Computed values

At the r2SCAN level, NbRu5Al4 (P4/mmm) shows a volume per atom of 13.8 Å³/atom.
At the PBEsol level, WMoIrCo (Pmmm) shows a volume per atom of 13.7 Å³/atom.
According to HSE06, ScInO3 (P63/mmc) has a volume per atom of 12.9 Å³/atom.
At the PBEsol level, δ-Pd2Al3 (P-3m1) (3 GPa) shows a volume per atom of 15.5 Å³/atom.
At the r2SCAN+D3(BJ)-ATM level, In3Al2Sb2As3 (R3m) (-2% uniaxial strain along [1-100]) shows a volume per atom of 28.2 Å³/atom.
At the SevenNet-l3i5 (machine-learned potential) level, KTlO2 (P63/mmc) shows a volume per atom of 16.5 Å³/atom.
At the r2SCAN level, Hf2Si3C5 (I-4m2) shows a volume per atom of 12.4 Å³/atom.
According to r2SCAN+D3(BJ)-ATM, Sc2O3 (scandium oxide) (R-3c) has a volume per atom of 11.6 Å³/atom. When Sc2O3 (Ia-3) is measured, the volume is 11.89 Å³/atom (296 K, diffraction).